First-principles data

compound  symmetry  case  observed  functional  volume [Å³/atom]
ordered Mg0.5Zn0.5S  P3m1  +2.4% biaxial strain parallel to (0001)  -  PBEsol  21.4
ordered In0.4Al0.6As  I-4m2  -  -  LDA  24.2
RbI  P63/mmc  -  RbI (Fm-3m): volume = 49.47 Å³/atom (diffraction)  PBEsol  48.7
intermetallic TaMo5  P4/mmm  -  -  BLYP  16.8
ordered CdS0.8Se0.2  Cm  -  -  PBEsol  25.3
B3Al2As4Sb  R3m  -  -  TM  17.9
sodium cesium tantalum sulfide (NaCsTa2S4)  P-3m1  -  -  PBEsol  19.4
scandium sesquiselenide  R-3c  -  -  r2SCAN  24.3
Mg3Au3Ge  R-3m  -  -  mBEEF  18.8
sodium iridium boride (NaIr3B)  P6/mmm  -  -  mBEEF  13.7
CsRbH2Po2  Amm2  -  -  r2SCAN  36.0
rhombohedral barium titanium oxide  -  -  volume = 12.83 Å³/atom (diffraction)  PBEsol  12.7
cesium sodium selenide (CsNaSe)  P-6m2  -  CsNaSe (P4/nmm): volume = 33.56 Å³/atom (diffraction)  r2SCAN  36.1
SrAg5  F-43m  -  SrAg5 (P6/mmm): volume = 21.47 Å³/atom (diffraction)  PBEsol  20.1
calcium silver antimonide (CaAgSb)  F-43m  -  CaAgSb (Pnma): volume = 24.75 Å³/atom (diffraction)  PET-OMAD-S (machine-learned potential)  25.3
cubic Laves phase ZrCo2  -  uniaxially strained by -0.8% along [001]  unstrained ZrCo2 (Fd-3m): volume = 13.89 Å³/atom (diffraction)  r2SCAN  13.3
intermetallic FeRh2In  P4/mmm  uniaxially strained by -1.5% along [100]  -  PBEsol  14.6
AgBSe2  Cc  at 2 GPa  -  r2SCAN  21.2
Sn2SiGe5  Cm  +2% biaxial strain in the (001) plane  -  r2SCAN  25.9
Cs3RbS2  P-4m2  -  -  MS2  43.5
Ba2Sc2Ag2S4TeSe  Amm2  -  -  rMS-RPBEl  26.0
barium palladium zinc silicide (BaPdZnSi)  R3m  -  -  HSE06  23.8
Cu2HgSiS4  Pmn21  -  -  r2SCAN  19.2
FeNi2ZnN  P4/mmm  -  -  r2SCAN  10.7
potassium sodium sulfide (KNaS)  P6_3/mmc  -  -  PBEsol  24.7
Au3Ag2  C2/m  +2.4% biaxial strain in the (001) plane  -  r2SCAN+rVV10  17.3
Co2SbAsS2  P2_1  -  -  MS1  15.5
wurtzite boron monophosphide  P6_3mc  -  BP (F-43m): volume = 11.68 Å³/atom (diffraction)  LDA  11.3
tin lead oxide (Sn3Pb5O12)  P1  +1% biaxial strain parallel to (001)  -  r2SCAN  15.1
Cd2OS  I-42d  -  -  r2SCAN+D3(BJ)  20.0
intermetallic Co2PdSn4  R-3m  -  -  PBEsol  18.5
intermetallic Zr2TiCu  P4/mmm  +2% biaxial strain parallel to (100)  -  SevenNet-0 (machine-learned potential)  19.3